ZrTiO4 (zirconium titanate) (P2/c, #13) by PBEsol → average volume per atom 13 Å³ per atom
In3Al3P3SbAs2 (P31m, #157) by LDA → average volume per atom 24 Å³ per atom
zinc-blende AlAs (F-43m) by PW91 → average volume per atom 24 Å³ per atom [lab value: volume = 22.67 Å³/atom (diffraction)]
Lu4MgHgS8 (F-43m) by PBEsol → average volume per atom 23 Å³ per atom
GaAs (gallium(III) arsenide) by vdW-DF-cx → average volume per atom 24 Å³ per atom [lab value: volume = 22.59 Å³/atom (diffraction)]
SiSe2 (I-42d) by PET-OMat-S (machine-learned potential) → average volume per atom 28 Å³ per atom [lab value: SiSe2 (Ibam): volume = 28.28 Å³/atom (diffraction)]
WPb2 (P6_222, #180) by EAM (force field) (remark: doubtful: it relaxed to a cell whose proportions differ from the given one's by over 8%) → average volume per atom 26 Å³ per atom
V4Fe4BiAs3 (P-43m, #215) by r2SCAN → average volume per atom 14 Å³ per atom
LaCuOSe (lanthanum copper oxyselenide) (P4/nmm, #129) by PBEsol → average volume per atom 17 Å³ per atom [lab value: volume = 18.19 Å³/atom (diffraction)]
CuInP2Se6 (copper indium selenophosphate) (P-31c, #163) by PBE+D3(BJ) → average volume per atom 23 Å³ per atom
TaWN2 (Imm2, #44) by PBE → average volume per atom 11 Å³ per atom
Zr2IrAuSn2 (R3m, #160) by r2SCAN+D3(BJ)-ATM → average volume per atom 22 Å³ per atom
BaSrSbVO6 (Pm) by PET-OMat-S (machine-learned potential) (remark: doubtful: it relaxed to a cell whose proportions differ from the given one's by over 8%) → average volume per atom 17 Å³ per atom
Ca3SiO (Pm-3m, #221) by PBE → average volume per atom 21 Å³ per atom [lab value: Ca3SiO (Pnma): volume = 20.98 Å³/atom (diffraction)]
Nb2SbO7F (Amm2, #38) by LDA → average volume per atom 12 Å³ per atom
InGaAl2PAs3 (Amm2, #38) by PBEsol → average volume per atom 23 Å³ per atom